formula, space group, case, method, remark, result, experimental value
Ga4Fe, Im-3m, -, r2SCAN meta-GGA, doubtful, density of states within about 0.4 eV of the Fermi level 0.696 states/eV per atom, -
AlFe2O4, Imma, on the lattice of V2AlO4, DFT (PBEsol), -, density of states within about 0.4 eV of the Fermi level 0.662 states/eV per atom; spin polarisation near the Fermi level -93.34 %; largest spin moment on one atom 3.591 μB, -
MnSe2, Pa-3, spins alternating (001) planes, DFT (PBE), -, density of states within about 0.4 eV of the Fermi level 0.722 states/eV per atom; largest spin moment on one atom 2.030 μB; energy relative to the ferromagnetic start -49.44 meV per Mn atom, "MnSe2 (pyrite, Pa-3): ordered moment 5 μB (for Mn)"
Ni2CoB3, Amm2, +2% biaxial strain in the (001) plane, r2SCAN meta-GGA, -, density of states within about 0.4 eV of the Fermi level 0.384 states/eV per atom, -
AlFe2Sc3O9, Cmmm, -, DFT (PBEsol), -, density of states within about 0.4 eV of the Fermi level 0.393 states/eV per atom; spin polarisation near the Fermi level -61.76 %; largest spin moment on one atom 1.072 μB, -
CdCoO2, P-4m2, +1% uniaxial strain along [110], LAK, doubtful, density of states within about 0.4 eV of the Fermi level 0.195 states/eV per atom, -
Ga8CoY2, P4/mmm, +0.8% biaxial strain in the (110) plane, DFT-LDA, -, "density of states within about 0.4 eV of the Fermi level 0.335 states/eV per atom; energy relative to the unstrained cell 1.266 meV/atom; mean in-plane stress, positive in tension 1.554 GPa", -
L10 FePd, P4/mmm, spins alternating (001) planes, DFT (PBEsol), -, density of states within about 0.4 eV of the Fermi level 1.011 states/eV per atom; largest spin moment on one atom 2.874 μB; energy relative to the ferromagnetic start 64.74 meV per Fe atom, "FePd (P4/mmm): ordered moment 3.01 μB (for Fe, extrapolated from room temperature to 0 K, by neutron diffraction)"
MoTiCN, Cm, -3.6% biaxial strain in the (001) plane, SCAN, -, density of states within about 0.4 eV of the Fermi level 0.323 states/eV per atom, -
Hf5Si3, P63/mcm, on the lattice of Ti5Si3, PBE+rVV10L, -, density of states within about 0.4 eV of the Fermi level 0.380 states/eV per atom, -
Ga4In4Se6TeS, Amm2, +2% uniaxial strain along [010], DFT (PBE), -, "density of states within about 0.4 eV of the Fermi level 0.053 states/eV per atom; energy relative to the unstrained cell 0.831 meV/atom; uniaxial stress, positive in tension 0.536 GPa", -
WTiV2O8, Pm, +5.4% shear strain between [010] and [001], DFT (PBE), -, density of states within about 0.4 eV of the Fermi level 0.387 states/eV per atom; spin polarisation near the Fermi level 69.64 %; largest spin moment on one atom 1.544 μB; energy relative to the unstrained cell 10.16 meV/atom; shear stress 5.613 GPa, -
Cr5Te8, P-3m1, at 1 GPa, DFT (PBE), -, density of states within about 0.4 eV of the Fermi level 0.457 states/eV per atom; spin polarisation near the Fermi level 60.35 %; largest spin moment on one atom 2.978 μB, -
Hf5P5O2, C2/m, -, DFT-LDA, -, density of states within about 0.4 eV of the Fermi level 0.242 states/eV per atom, -
Sn4MoS10, P-3m1, at 2 GPa, rVV10, "doubtful: the average over energy may be far from the value at the Fermi level itself, and can even change the other way", density of states within about 0.4 eV of the Fermi level 0.215 states/eV per atom, -
MoW2TaSe8, P3m1, -1.2% biaxial strain in the (0001) plane, GFN1-xTB (tight binding), -, "density of states within about 0.4 eV of the Fermi level 0.304 states/eV per atom; energy relative to the unstrained cell 3.197 meV/atom; mean in-plane stress, positive in tension -2.225 GPa", -
Co3C, Pnma, -2.4% uniaxial strain along [100], DFT-LDA, -, density of states within about 0.4 eV of the Fermi level 1.047 states/eV per atom; spin polarisation near the Fermi level -53.46 %; largest spin moment on one atom 1.079 μB, -
NbSi3C2Ge2, P3m1, on the lattice of PbSi3C2Ge2, vdW-DF-cx, -, density of states within about 0.4 eV of the Fermi level 0.442 states/eV per atom, -
Ta3Nb5N8, Imm2, -, LAK, -, density of states within about 0.4 eV of the Fermi level 0.154 states/eV per atom, -
V2S3Se, P-6m2, +3% biaxial strain in the (0001) plane, DFT-LDA, -, density of states within about 0.4 eV of the Fermi level 0.666 states/eV per atom; spin polarisation near the Fermi level -11.76 %; largest spin moment on one atom 0.621 μB, -
Al6CoRhRu4, P4mm, "+2.25% biaxial strain in the (001) plane, other dimensions held", DFT (PBEsol), doubtful, density of states within about 0.4 eV of the Fermi level 0.588 states/eV per atom, -
Sn4C9Si3, P3m1, "+2.4% biaxial strain in the (0001) plane, other dimensions held", BLYP, -, density of states within about 0.4 eV of the Fermi level 0.155 states/eV per atom, -
CoVSi, Amm2, -, DFT (PBE), -, density of states within about 0.4 eV of the Fermi level 0.983 states/eV per atom, -
V4SSe7, P3m1, -, DFT-LDA, -, density of states within about 0.4 eV of the Fermi level 0.761 states/eV per atom; spin polarisation near the Fermi level -3.27 %; largest spin moment on one atom 0.284 μB, -
ZrTi5N6, C2/m, +1% biaxial strain in the (001) plane, LAK, -, density of states within about 0.4 eV of the Fermi level 0.418 states/eV per atom, -
SbNiO3, P4mm, -, DFT-LDA, -, density of states within about 0.4 eV of the Fermi level 0.411 states/eV per atom, -
Mn2Fe3Ni7, Fmmm, -0.5% biaxial strain in the (001) plane, r2SCAN meta-GGA, -, density of states within about 0.4 eV of the Fermi level 0.637 states/eV per atom; spin polarisation near the Fermi level -50.69 %; largest spin moment on one atom 3.348 μB, -
GeSi11C2, R3m, -1.2% biaxial strain in the (0001) plane, DFT (PBEsol), -, "density of states within about 0.4 eV of the Fermi level 0.135 states/eV per atom; energy relative to the unstrained cell 3.013 meV/atom; mean in-plane stress, positive in tension -2.194 GPa", -
TaTi2ZrSi8, Pmm2, -, WC, -, density of states within about 0.4 eV of the Fermi level 0.369 states/eV per atom, -
Co2CuO2S2, Imma, "+1% uniaxial strain along [001], other dimensions held", DFT (PBEsol), doubtful, density of states within about 0.4 eV of the Fermi level 0.567 states/eV per atom, -
Mg5CuO6, P2/m, -, RPBE, -, density of states within about 0.4 eV of the Fermi level 0.201 states/eV per atom; spin polarisation near the Fermi level -84.14 %; largest spin moment on one atom 0.578 μB, -
ReMo2WS8, P-6m2, -, GFN1-xTB (tight binding), doubtful: it relaxed to a cell whose proportions differ from the given one's by over 8%, density of states within about 0.4 eV of the Fermi level 0.209 states/eV per atom, -